Simulation summary

Q: What does r2SCAN+U give for monoclinic O5VY2 (C2/c)?
A: The mass per unit volume is 4.57 g/cm^3 and the energy relative to competing phases is 68 meV per atom.

Q: What does r²SCAN give for tetragonal C4NbTi4 (I4/m)?
A: The electrical resistivity due to phonon scattering at 300 K in the direction of highest conductivity, calculated with r²SCAN is 28.18 μΩ·cm.

Q: What does r2SCAN+rVV10 give for scheelite-type YVO4 (I41/a)?
A: The mass per unit volume is 4.83 g/cm^3, the energy relative to competing phases is 8 meV per atom and the cohesive energy (E_coh) is 6.77 eV/atom.
Measurements on YVO4 (I41/amd) find a density of 4.22 g/cm³ (298 K).

Task: estimate the r²SCAN result for monoclinic ordered ZnSiSb0.5As1.5 (C2).
Answer: maximum directional lattice thermal conductivity at 300 K from the Boltzmann transport equation with r2SCAN 17.47 W m⁻¹ K⁻¹

Task: estimate the GW (G0W0 from r2SCAN) result for Ba2Sc2O5 (Pbam) (start: r²SCAN).
Answer: calculated band-gap energy 4.6 eV

Task: estimate the r²SCAN result for tetragonal KLiTe (P4/nmm).
Answer: calculated direct gap Eg^dir 3.09 eV

Q: What does Boltzmann equation in r2SCAN+U, with W's mass set to 58.7 give for monoclinic nickel(II) tungstate (P2/c) (temperature: 300, mass of: W, mass: 58.7) (remark: without scattering by spins)?
A: The Tr(κph)/3 at T = 300 K from the phonon Boltzmann equation at the r2SCAN+U level, with one atomic species assigned a different mass is 10.85 W m⁻¹ K⁻¹, the maximum directional κ_lat at T = 300 K from the phonon BTE with r²SCAN+U force constants and an artificial mass for one element is 14.34 W m⁻¹ K⁻¹, the r2SCAN+U BTE phonon thermal conductivity κph in the direction of poorest heat conduction at 300 K, with one element's atomic mass changed is 8.43 W m⁻¹ K⁻¹, the ratio of highest to lowest directional lattice thermal conductivity at 300 K from the Boltzmann transport equation with r2SCAN+U and a modified atomic mass for one element is 1.70, the average κL without isotope scattering at 300 K (r2SCAN+U BTE, one element's mass changed) is 10.96 W m⁻¹ K⁻¹ and the κ_lat(300 K) along the a axis from the BTE with r2SCAN+U force constants and mass substitution on one element is 9.80 W m⁻¹ K⁻¹.

Q: What does r²SCAN give for trigonal stannic oxide (P3121)?
A: The cell volume per atom is 17 Å3/atom.
As measured, SnO2 (P42/mnm) has a volume of 11.92 Å³/atom (diffraction).

Task: estimate the r²SCAN result for orthorhombic CaNiSi2 (Cmcm).
Answer: magnetic moment 0.0 μ_B/atom

Task: estimate the PBE0 result for trigonal barium borophosphate (P3221) (remark: without LO-TO splitting).
Answer: highest-frequency Γ mode without LO–TO splitting 1209 1/cm

Task: estimate the r2SCAN, intrinsic part, bands filled at 300 K result for orthorhombic GaPtSc (Pnma).
Answer: unconventional spin Hall conductivity (r²SCAN, spin polarisation along the spin flow) 116 ħ/e S/cm and intrinsic spin Hall conductivity calculated with r²SCAN 394 ħ/e S/cm

Q: What does r2SCAN+rVV10 give for the (010) orthorhombic HfSb surface (Cmcm)?
A: The WF is 4.6 eV.

Q: What does r²SCAN give for rhombohedral B6MgO18SnSr6 (R-3)?
A: The magnetic moment is 0.0 μ_B/atom.

Task: estimate the r2SCAN+rVV10 result for triclinic Na4O5W (P-1).
Answer: ΔHf -2.2 eV/atom

Task: estimate the Boltzmann equation in r2SCAN+rVV10, with Ga's mass set to 114.8 result for Ga5SnSb3Te (P1) (temperature: 300, mass of: Ga, mass: 114.8).
Answer: r2SCAN Boltzmann-transport lattice thermal conductivity κ_lat at 300 K, averaged over x, y and z, with the mass of one element artificially changed 9.91 W m⁻¹ K⁻¹, largest eigenvalue of κ_lat (r2SCAN, phonon BTE, T = 300 K, one element's mass altered) 10.09 W m⁻¹ K⁻¹, r2SCAN BTE phonon thermal conductivity κph in the direction of poorest heat conduction at 300 K, with one element assigned a different mass 9.71 W m⁻¹ K⁻¹, ratio of κph along the most conductive direction to that along the least conductive at 300 K with one element assigned a different mass (Boltzmann transport, r²SCAN meta-GGA) 1.04, κ_lat (avg., isotopically pure, 300 K, r2SCAN-BTE, mass of one element modified) 10.07 W m⁻¹ K⁻¹ and average phonon linewidth-to-frequency ratio at 300 K from the r2SCAN Boltzmann transport equation with the mass of one element modified 0.90 %

Q: What does r²SCAN give for the (10-10) surface of Cs2SnF6 (P-3m1)?
A: The surface energy γ is 0.2 J/m^2.